Calculated properties

GLLB-SC predicts that GaAl$_{2}$N$_{3}$ (Immm) ((010)-plane biaxial strain: +1.5%) has a calculated energy gap of 4.67 eV. Experimentally, GaAl2N3 (alloy, P63mc) has a band gap of 4.87 eV (film, optical transmittance and reflectance).